Computed values

Within r²SCAN+U, CuF$_{6}$Mn$_{2}$ in Cmc2$_{1}$ is found to have a maximum magnetic moment on an individual atom of 4.15 Bohr magnetons, a magnetization of 0.91 T and an energy of the lowest non-ferromagnetic order relative to the ferromagnetic state of 11.2 meV per magnetic atom.
N$_{3}$NiTh$_{2}$ in Immm was studied in DFT (r2SCAN) (remark: the magnetic order is undecided), where its maximum magnetic moment on an individual atom equals 0.48 Bohr magnetons, its magnetization equals 0.00 T, its modulus of the electron spin polarization P(E$_{F}$) equals 0.0 % and its energy of the lowest non-ferromagnetic order relative to the ferromagnetic state equals -1 meV per magnetic atom.
Re6Co6As in R-3m was studied in DFT (r2SCAN), where its maximum magnetic moment on an individual atom equals 1.41 Bohr magnetons, its magnetization equals 0.59 T, its modulus of the electron spin polarization P(E$_{F}$) equals 17 % and its energy of the lowest non-ferromagnetic order relative to the ferromagnetic state equals 3.3 meV per magnetic atom.
Within r²SCAN+U, BaCaFe$_{4}$O$_{8}$ in P-31m is found to have a maximum magnetic moment on an individual atom of 3.66 Bohr magnetons, a magnetization of 0.00 T and an energy of the lowest non-ferromagnetic order relative to the ferromagnetic state of -316.4 meV per magnetic atom.
B$_{4}$EuOs$_{2}$Re$_{2}$ in P-4 was studied in DFT (r2SCAN), where its maximum magnetic moment on an individual atom equals 6.62 Bohr magnetons, its magnetization equals 0.70 T, its modulus of the electron spin polarization P(E$_{F}$) equals 23 % and its energy of the lowest non-ferromagnetic order relative to the ferromagnetic state equals 2 meV per magnetic atom.
Within r²SCAN+U, Co$_{2}$F$_{6}$Zn in P4$_{2}$/mnm is found to have a maximum magnetic moment on an individual atom of 2.64 Bohr magnetons, a magnetization of 0.00 T and an energy of the lowest non-ferromagnetic order relative to the ferromagnetic state of -6.5 meV per magnetic atom.
NiO$_{3}$Te in R-3 was studied in r²SCAN+rVV10, where its maximum magnetic moment on an individual atom equals 1.62 Bohr magnetons, its magnetization equals 0.00 T and its energy of the lowest non-ferromagnetic order relative to the ferromagnetic state equals -17.9 meV per magnetic atom. Experiment gives NiO3Te (Pnma) an ordered moment of 1.88 μB (for Ni, along b, 2.5 K, neutron powder diffraction).
Within r²SCAN+U, Ba$_{2}$Fe$_{2}$O$_{5}$ in P2$_{1}$/m is found to have a maximum magnetic moment on an individual atom of 3.65 Bohr magnetons, a magnetization of 0.00 T and an energy of the lowest non-ferromagnetic order relative to the ferromagnetic state of -239 meV per magnetic atom. Measurements on BaFeO2.5 (monoclinic vacancy-ordered perovskite, P21/c) find an ordered moment of 3.8 μB (for Fe, 300 K, neutron powder diffraction).
Within r²SCAN+rVV10, Ni2SeI in Pmmn is found to have a maximum magnetic moment on an individual atom of 0.35 Bohr magnetons, a magnetization of 0.11 T, a modulus of the electron spin polarization P(E$_{F}$) of 10 % and an energy of the lowest non-ferromagnetic order relative to the ferromagnetic state of 0.0 meV per magnetic atom.
Within DFT (r2SCAN), Be$_{2}$Zr in Fd-3m is found to have a maximum magnetic moment on an individual atom of 0.57 Bohr magnetons, a magnetization of 0.31 T, a modulus of the electron spin polarization P(E$_{F}$) of 7 % and an energy of the lowest non-ferromagnetic order relative to the ferromagnetic state of 15.3 meV per magnetic atom.
CuGaTi in P6$_{3}$/mmc was studied in DFT (r2SCAN), where its maximum magnetic moment on an individual atom equals 0.54 Bohr magnetons, its magnetization equals 0.00 T, its modulus of the electron spin polarization P(E$_{F}$) equals 0.0 % and its energy of the lowest non-ferromagnetic order relative to the ferromagnetic state equals -6 meV per magnetic atom.
Np2Pt3Si4 in Amm2 was studied in DFT (r2SCAN), where its maximum magnetic moment on an individual atom equals 3.75 Bohr magnetons, its magnetization equals 0.00 T and its modulus of the electron spin polarization P(E$_{F}$) equals 0.0 %.
Y2CrTe4 in Fd-3m was studied in DFT (PBE), where its maximum magnetic moment on an individual atom equals 3.61 Bohr magnetons, its magnetization equals 0.19 T, its modulus of the electron spin polarization P(E$_{F}$) equals 100 % and its energy of the lowest non-ferromagnetic order relative to the ferromagnetic state equals 42 meV per magnetic atom.
Cr$_{2}$H$_{13}$Li$_{4}$ in P1 was studied in DFT (r2SCAN), where its maximum magnetic moment on an individual atom equals 1.13 Bohr magnetons, its magnetization equals 0.00 T and its energy of the lowest non-ferromagnetic order relative to the ferromagnetic state equals -1 meV per magnetic atom.
Within r²SCAN+rVV10, MnO$_{2}$Rb in I-42d is found to have a maximum magnetic moment on an individual atom of 3.06 Bohr magnetons, a magnetization of 0.00 T and an energy of the lowest non-ferromagnetic order relative to the ferromagnetic state of -15 meV per magnetic atom.
Cl$_{3}$MnRb in Pnma was studied in r²SCAN+U+rVV10, where its maximum magnetic moment on an individual atom equals 4.46 Bohr magnetons, its magnetization equals 0.00 T and its energy of the lowest non-ferromagnetic order relative to the ferromagnetic state equals -41 meV per magnetic atom. Experiment gives Cl3MnRb (phase not stated) an ordered moment of 4.2 μB (for Mn, 4.2 K, from (102) magnetic line, neutron diffraction).
Within DFT (PBE), Cr$_{3}$Fe$_{5}$Ge$_{3}$ in P3m1 is found to have a maximum magnetic moment on an individual atom of 1.72 Bohr magnetons, a magnetization of 0.10 T and a modulus of the electron spin polarization P(E$_{F}$) of 16 %.
Within r²SCAN+U, CoMn2F6 in P-1 is found to have a maximum magnetic moment on an individual atom of 4.25 Bohr magnetons, a magnetization of 1.02 T and an energy of the lowest non-ferromagnetic order relative to the ferromagnetic state of -10 meV per magnetic atom.
Within DFT (r2SCAN), Rb2Mn3Te4 in Ibam is found to have a maximum magnetic moment on an individual atom of 4.33 Bohr magnetons, a magnetization of 0.00 T and an energy of the lowest non-ferromagnetic order relative to the ferromagnetic state of -205 meV per magnetic atom.
Within r²SCAN+rVV10, BiFe$_{2}$LaO$_{6}$ in R-3 is found to have a maximum magnetic moment on an individual atom of 3.79 Bohr magnetons, a magnetization of 0.00 T and an energy of the lowest non-ferromagnetic order relative to the ferromagnetic state of -314 meV per magnetic atom.
Within DFT (r2SCAN), MoFeB3 in Cmcm is found to have a maximum magnetic moment on an individual atom of 1.56 Bohr magnetons, a magnetization of 0.00 T, a modulus of the electron spin polarization P(E$_{F}$) of 0.0 % and an energy of the lowest non-ferromagnetic order relative to the ferromagnetic state of -54 meV per magnetic atom.
Within r²SCAN+rVV10, Cu$_{5}$O$_{6}$ in C2/m (remark: the magnetic order is undecided) is found to have a maximum magnetic moment on an individual atom of 0.56 Bohr magnetons, a magnetization of 0.00 T, a modulus of the electron spin polarization P(E$_{F}$) of 0.0 % and an energy of the lowest non-ferromagnetic order relative to the ferromagnetic state of -11 meV per magnetic atom.
KY2MnO5 in Immm was studied in r²SCAN+U, where its maximum magnetic moment on an individual atom equals 3.19 Bohr magnetons, its magnetization equals 0.00 T and its energy of the lowest non-ferromagnetic order relative to the ferromagnetic state equals -67 meV per magnetic atom.
Within DFT (PBE), Au$_{4}$CaGa$_{4}$U in P4mm is found to have a maximum magnetic moment on an individual atom of 2.57 Bohr magnetons, a magnetization of 0.00 T, a modulus of the electron spin polarization P(E$_{F}$) of 0.0 % and an energy of the lowest non-ferromagnetic order relative to the ferromagnetic state of -9 meV per magnetic atom.
Co$_{4}$KSe$_{4}$ in Cmmm was studied in DFT (r2SCAN), where its maximum magnetic moment on an individual atom equals 2.13 Bohr magnetons, its magnetization equals 0.00 T, its modulus of the electron spin polarization P(E$_{F}$) equals 0.0 % and its energy of the lowest non-ferromagnetic order relative to the ferromagnetic state equals -18.5 meV per magnetic atom.
MnRu$_{2}$Zr in Fm-3m was studied in DFT (r2SCAN), where its maximum magnetic moment on an individual atom equals 3.79 Bohr magnetons, its magnetization equals 0.00 T, its modulus of the electron spin polarization P(E$_{F}$) equals 0.0 % and its energy of the lowest non-ferromagnetic order relative to the ferromagnetic state equals -40.9 meV per magnetic atom.
Co$_{11}$Li$_{21}$O$_{32}$ in C2 was studied in r²SCAN+U, where its maximum magnetic moment on an individual atom equals 0.95 Bohr magnetons, its magnetization equals 0.00 T and its energy of the lowest non-ferromagnetic order relative to the ferromagnetic state equals -6 meV per magnetic atom.
Within DFT (r2SCAN), Bi$_{2}$EuIO$_{4}$ in P4/mmm is found to have a maximum magnetic moment on an individual atom of 6.01 Bohr magnetons, a magnetization of 0.00 T and an energy of the lowest non-ferromagnetic order relative to the ferromagnetic state of -3 meV per magnetic atom.
Within r²SCAN+rVV10, MnS$_{6}$Ta$_{3}$ in P6$_{3}$22 is found to have a maximum magnetic moment on an individual atom of 4.09 Bohr magnetons, a magnetization of 0.28 T, a modulus of the electron spin polarization P(E$_{F}$) of 48 % and an energy of the lowest non-ferromagnetic order relative to the ferromagnetic state of 20 meV per magnetic atom.
Gd$_{2}$HSi$_{2}$Zn in P4/mbm was studied in DFT (r2SCAN), where its maximum magnetic moment on an individual atom equals 7.02 Bohr magnetons, its magnetization equals 0.00 T, its modulus of the electron spin polarization P(E$_{F}$) equals 0.0 % and its energy of the lowest non-ferromagnetic order relative to the ferromagnetic state equals -32.7 meV per magnetic atom.
Within DFT (r2SCAN), K$_{2}$Mn$_{2}$O$_{6}$Re in C2/m is found to have a maximum magnetic moment on an individual atom of 3.24 Bohr magnetons, a magnetization of 0.00 T and an energy of the lowest non-ferromagnetic order relative to the ferromagnetic state of -74 meV per magnetic atom.
Within hybrid DFT (HSE06), AsFe$_{2}$O$_{5}$ in C2/c is found to have a maximum magnetic moment on an individual atom of 3.99 Bohr magnetons, a magnetization of 0.00 T and an energy of the lowest non-ferromagnetic order relative to the ferromagnetic state of -50 meV per magnetic atom.